Within DFT (PBE), Hf2TiSiO8 (space group I-4m2, #119) (+2.4% shear strain between [110] and [001]) is found to have a hole mass (harmonic mean over directions) of 4.235 m_e. Within r2SCAN meta-GGA, cubic KBH4 (space group F-43m) (+2% uniaxial strain along [110]) is found to have a hole mass (harmonic mean over directions) of 1.570 m_e, an energy relative to the unstrained cell of 0.265 meV/atom and a uniaxial stress, positive in tension of 0.459 GPa. FeNiH4 (space group Cmmm) was studied in r2SCAN meta-GGA, where its density of states within about 0.2 eV of the Fermi level equals 0.271 states/eV per atom, its spin polarisation near the Fermi level equals -47.44 % and its largest spin moment on one atom equals 2.436 μB. Within DFT (PBE), Sr2Zr2Bi3Cl3 (space group Amm2) is found to have an energy of formation of -1.03 eV/atom. Within DFT (PBEsol), a sheet of AlFeP2S6 (+2.4% uniaxial strain along a shortest lattice vector, other dimensions held) is found to have a mean distance to the nearest neighbour of 2.150 Å, a height between the outermost atoms of 2.989 Å, a shortest distance from Fe to its first shell of neighbours of 2.451 Å and a longest distance from Fe to its first shell of neighbours of 2.484 Å. InAlSb2 (space group P3m1) was studied in PBE+D3, where its theoretical band gap equals 0.47 eV. Within DFT (PBEsol), FeCo2Pd (space group P-6m2, #187) is found to have a volume of 11.8 Å³/atom. Within HSE06 hybrid DFT, ordered Si0.5Sn0.5 (space group P63mc, #186) is found to have a theoretical band gap of 0.66 eV. MoCoSi4 (space group R-3m, #166) was studied in PET-OMat-S (machine-learned potential), where its bulk modulus equals 162 GPa. Within r2SCAN+D3(BJ)-ATM, CuAlTi2O6 (space group R3, #146) (-2.25% biaxial strain in the (0001) plane) (remark: doubtful) is found to have a mean electronic relative permittivity of 8.731 and a long-wavelength refractive index (mean over directions) of 2.955. Within LAK, La6CdInC2 (space group P4/mmm) (+2.4% biaxial strain in the (110) plane) is found to have a density of states within about 0.2 eV of the Fermi level of 0.792 states/eV per atom. Within MACE-MPA-0 (machine-learned potential), CoIr2NiSi4 (space group Pm) (at 4 GPa) is found to have a volume of 13.0 Å³/atom. Within DFT-LDA, a two-dimensional structure of NbSeI2 is found to have a hole mass (harmonic mean over directions) of 1.258 m_e. Within GFN1-xTB (tight binding), Si6CGe5 (space group P3m1, #156) (-1.5% biaxial strain in the (0001) plane) is found to have a density of states within about 0.4 eV of the Fermi level of 0.102 states/eV per atom, an energy relative to the unstrained cell of 5.865 meV/atom and a mean in-plane stress, positive in tension of -2.950 GPa. Within MACE-MPA-0 (machine-learned potential), Cs2RbTaO8 (space group I-42m, #121) is found to have an energy of formation of -1.61 eV/atom. Within DFT-LDA, BiVC2 (space group P3m1, #156) (remark: doubtful: it includes the strain energy of another functional's geometry) is found to have an energy of formation of 0.92 eV/atom. Within optB88-vdW, SnGe3Te4 (space group Pm) (remark: doubtful: it includes the strain energy of another functional's geometry) is found to have an energy of formation of -0.16 eV/atom. Within DFT (PBE), ordered Ge2.5Si0.5N4 (space group Pm, #6) (at 20 GPa) is found to have a volume of 11.2 Å³/atom. Within EAM (force field), fcc Cu is found to have a shear modulus (Hill average) of 47.98 GPa, a Young's modulus (Hill average) of 129.0 GPa, an elastic constant C11 of 170.1 GPa, an elastic constant C12 of 121.8 GPa and an elastic constant C44 of 75.83 GPa. Experimentally, it has a shear modulus of 48 GPa (bulk), a Young's modulus of 120 GPa (hard drawn), a C11 of 168 GPa (fcc, single crystal, 298 K), a C12 of 121 GPa (fcc, single crystal) and a C44 of 75 GPa (from elastic measurements). Within EAM (force field), Co6PtNi (space group P-6m2) (+0.8% uniaxial strain along [0001]) is found to have a volume of 11.4 Å³/atom. A two-dimensional structure of GaS (on the lattice of GaSe) was studied in HSE06 hybrid DFT, where its electron affinity equals 4.38 eV. BaB2ZrO6 (space group R-3) (-1% biaxial strain in the (0001) plane) was studied in optB88-vdW, where its mean electron mass equals 1.61 m_e. Li4GeCO6 (space group C2, #5) (at 8 GPa) was studied in r2SCAN meta-GGA, where its volume equals 8.8 Å³/atom. Within DFT (PBE), VCr3N4 (space group Pmmm) (remark: not the ground state; doubtful) is found to have a volume of 8.9 Å³/atom. Within DFT (PBE), Li6NBr3 (space group Fm-3m, #225) is found to have an energy relative to the I4/m structure of 28.38 meV/atom. MgGeTi2O6 (space group R3) was studied in mBJ, where its theoretical band gap equals 1.95 eV. Ga2Se3 (space group R-3c, #167) (at 2 GPa) was studied in DFT (PBE), where its volume equals 22.2 Å³/atom. In the lab, Ga2Se3 (Cc) at ambient pressure shows a volume of 24.56 Å³/atom (diffraction). Ti2TaVSi4 (space group Pmmm) (+2.4% uniaxial strain along [100]) was studied in DFT (PBEsol), where its density of states within about 0.2 eV of the Fermi level equals 0.600 states/eV per atom, its energy relative to the unstrained cell equals 3.861 meV/atom and its uniaxial stress, positive in tension equals 3.843 GPa. wurtzite MgTe (space group P63mc) was studied in GW (G0W0@PBE), where its theoretical band gap equals 3.74 eV. In the lab, it shows a band gap of 3.49 eV (β, wurtzite, direct). CdZnSSe (space group Pmm2, #25) (+3.6% uniaxial strain along [010]) was studied in Stillinger-Weber (force field), where its volume equals 24.2 Å³/atom. Within DFT (PBEsol), Na2KAlF6 (space group Fm-3m, #225) is found to have a volume of 15.1 Å³/atom. Eu2RhHg2Ge5 (space group Ibam, #72) was studied in PBE+U, where its volume equals 22.8 Å³/atom.